We ran r2SCAN on Cu5AlO4 (P4/mmm) and found that its computed band gap is 0.00 eV.

We ran r2SCAN on HfFeSi₃ (#71) and found that its cell volume per atom is 14.3 Å³ per atom.

When WMo2N6 (I41/amd) is calculated with r2SCAN, the computed smallest direct band-gap energy Eg,dir is 0.56 eV.

We ran r²SCAN+rVV10 on Ge₂TaSe₄ (#194) and found that its maximum atomic magnetic moment μ_max is 0.30 μB, its μ_0M_s is 0.00 T, its absolute value of the spin polarization at EF is 0.00 % and its energetic preference for ferromagnetism over the lowest-lying alternative ordering is -16 meV per magnetic atom.

We ran r2SCAN on Zr3Nb4N8 (Cm) and found that its compression modulus is 263 GPa.

When ScGeSeF₅ (#74) is calculated with HSE06, the computed smallest direct band-gap energy Eg,dir is 3.04 eV and the computed Eg^SOC is 2.75 eV.

When Sn3Te2S10 (C2/m) is calculated with r²SCAN+rVV10, the ρ is 4.33 g/cc, the decomposition energy ΔEd (compound minus competing phases) is 41 meV/atom and the E_coh is 3.35 eV per atom.

When NiNbF₈ (#2) is calculated with r²SCAN+U+rVV10, the cell volume per atom is 12.9 Å³ per atom.

When CaFe2(CO3)4 (P-1) is calculated with r²SCAN+U, the decomposition energy ΔEd (compound minus competing phases) is 5 meV/atom.

We ran r²SCAN+rVV10 on Ta₃Sb₄ (#12) and found that its formation energy per atom is -0.06 eV per atom.

When ordered Sc₀.₂In₀.₈N (#6) is calculated with r2SCAN, the cell volume per atom is 14.7 Å³ per atom.

When PtOF₂ (#12) is calculated with r²SCAN+rVV10, the formation energy per atom is -1.12 eV per atom.

When BaLa₂Ga₂As₄ (#7) is calculated with r2SCAN, the cell volume per atom is 27.9 Å³ per atom.

When V5Si3 (P63/mcm) is calculated with PBEsol, harmonic, the lowest zone-centre optic phonon wavenumber calculated with PBEsol (negative when imaginary) is -54 cm-1, the highest zone-centre vibrational frequency in PBEsol neglecting LO–TO splitting is 492 cm-1, the PBEsol-calculated frequency of the lowest-lying cell-doubling phonon (negative for an unstable mode) is 29 cm-1, the most negative imaginary-mode wavenumber calculated with the PBEsol functional (0 if none) is -54 cm-1 and the ω_max (PBEsol phonons) is 492 cm-1.

We ran HSE06 on Ga3AlN4 (P63mc) and found that its net magnetic moment μ is 0.00 μ_B/atom.

We ran r²SCAN+rVV10 on Tl4SnS3 (P21/c) and found that its compression modulus is 22 GPa.

We ran r²SCAN+rVV10 on IrSF (#148) and found that its net magnetic moment μ is 0.00 μ_B/atom.

We ran r2SCAN on CuAlS₂ (copper aluminium disulphide) (#26) and found that its cell volume per atom is 18.4 Å³ per atom. Experiment gives CuAlS2 (I-42d) a volume of 18.57 Å³/atom (diffraction).

We ran r²SCAN+rVV10 on Bi₃GaTe₆ (#14) and found that its formation energy per atom is -0.29 eV per atom.

We ran r²SCAN+U+rVV10 on VSeF₂ (#166) (remark: the magnetic order is undecided) and found that its net magnetic moment μ is 0.75 μ_B/atom.

We ran r2SCAN on CuBe₂ (#164) and found that its formation energy per atom is -0.04 eV per atom.

We ran r2SCAN on the (102) facet of SrF₂ (strontium difluoride) (#129) and found that its γ_surf is 0.60 J m-2. In experiments on SrF2 (fluorite, Fm-3m), the surface energy is 0.42 J/m² (controlled cleavage).

When CoO (cobaltous oxide) (#194) is calculated with r²SCAN+U, the largest altermagnetic band splitting is 0.47 eV, the mean altermagnetic band splitting is 0.086 eV and the energy of the lowest non-altermagnetic order relative to the lowest altermagnetic order is 38.8 meV per magnetic atom.

When Pd5Ag2Si3 (P1) is calculated with r2SCAN, the cell volume per atom is 14.9 Å³ per atom.

We ran r2SCAN on AuGe₂BO₆ (#2) and found that its net magnetic moment μ is 0.00 μ_B/atom.

When SnSb (tin antimonide) (#164) is calculated with r²SCAN+rVV10, the net magnetic moment μ is 0.00 μ_B/atom.

We ran r²SCAN+rVV10 on Cu₂MgSiTe₄ (#31) and found that its computed smallest direct band-gap energy Eg,dir is 1.19 eV.

When Cs₂Na₂Tc₂O₃(PO₄)₂ (#176) is calculated with HSE06, the computed band gap is 3.54 eV.

When the Ti₂InN (0001) surface (#194) is calculated with r2SCAN, the WF is 4.46 eV.

We ran r2SCAN on ordered V₃Sb₀.₅P₀.₅ (#93) and found that its formation energy per atom is -0.29 eV per atom.

We ran r2SCAN on YSi5 (P-4m2) and found that its net magnetic moment μ is 0.00 μ_B/atom.

We ran r2SCAN on Ni₂AlZr₂N₅ (#7) and found that its formation energy per atom is -1.04 eV per atom.